Simulation summary

Bi10Ge4O23 in P1, (31-1) surface by DFT (r2SCAN) → E_surf 0.72 J/m²
Si3N4 in C2/m, no. 12 by DFT (r2SCAN) → cell volume per atom 11.2 Å³/atom [experiment: Si3N4 (P63/m): volume = 10.39 Å³/atom (150 K, diffraction)]
BaAl3O(BO3)3 in P2_13, no. 198 by DFT (r2SCAN) → total magnetic moment per atom 0.00 μ_B/atom
MgIn14TcO24 in P1, no. 1 by DFT (r2SCAN) → density ρ 6.82 g/cm3, ΔE vs. competing phases 14 meV per atom, atomization energy per atom 4.62 eV atom⁻¹
TlNi2GeO3(AsO4) in R-3, no. 148 by r²SCAN+U+rVV10 → total magnetic moment per atom 0.00 μ_B/atom
Y3NiPd in C2/m by DFT (r2SCAN) → total magnetic moment per atom 0.09 μ_B/atom
TbYB4(20-21) surface in P6/mmm, no. 191 by r²SCAN+rVV10 → E_vac − EF 2.74 eV
Ti2ON2 in P1, no. 1 by DFT (r2SCAN) → total magnetic moment per atom 0.00 μ_B/atom
CaBiZnVO6 in P2_1, no. 4 by DFT (r2SCAN) → B0 118 GPa
Hf9N10 in P-1, no. 2 by DFT (r2SCAN) → modulus of elasticity in shear 169 GPa, Young's modulus 416 GPa
Sr5Si2N6 in C2/c, no. 15 by hybrid DFT (HSE06) → calculated band gap 2.48 eV
TeO2 in P2_1/c, no. 14 by r²SCAN+rVV10 → density ρ 5.93 g/cm3, ΔE vs. competing phases 29 meV per atom, atomization energy per atom 3.83 eV atom⁻¹ [experiment: TeO2 (P41212): cohesive energy = 241.8 kcal/mol; TeO2 (paratellurite, P41212): density = 6.018 g/cm³ (298 K, X-ray diffraction)]
TaOsIr2 in P4/mmm, no. 123 by DFT (r2SCAN) → spin polarization P of the electric current (P < 0 for minority spin) 0.00 %, minimum plasma frequency over all directions 5.65 eV, highest Drude plasma frequency along any direction 6.70 eV, ρλ product 9.0 10⁻¹⁶ Ω m², resistivity times electron mean free path along the axis where the product is smallest 7.3 10⁻¹⁶ Ω m², worst-axis ρλ product 10.1 10⁻¹⁶ Ω m²
Ac2Hf2O7(110) surface in Fd-3m, no. 227 by DFT (r2SCAN) → E_surf 1.34 J/m²
BaMg6Al6Ti2O20 in R-3 by r²SCANh → E_f -3.20 eV atom⁻¹
Cs6Cu3FeTa2Se4S8(001) surface in Fddd, no. 70 by DFT (r2SCAN) → E_surf 0.12 J/m²
BaP2N4 in P6_322, no. 182 by hybrid DFT (HSE06) → calculated band gap 4.25 eV
Ba3Ag2O5 in Cmcm, no. 63 by DFT (r2SCAN) → B0 80 GPa
FeSi15H14 in P3 by DFT (r2SCAN) → E_f 0.06 eV atom⁻¹
molybdenite (MoS2) in P6_3/mmc, no. 194 by r²SCAN+rVV10 → modulus of elasticity in shear 33 GPa, Young's modulus 83 GPa [experiment: Young's modulus = 330 GPa (suspended thin sheets, average)]
Ta2Si in I4/mcm by DFT (r2SCAN) → cell volume per atom 16.0 Å³/atom
YPaO4 in Fd-3m by SCAN → density ρ 8.22 g/cm3
K2PdAu2(010) surface in Cmce, no. 64 by r²SCAN+rVV10 → E_surf 0.41 J/m²
Ga4GeBiAs2 in Pmm2, (021) surface by DFT (r2SCAN) → E_surf 0.61 J/m²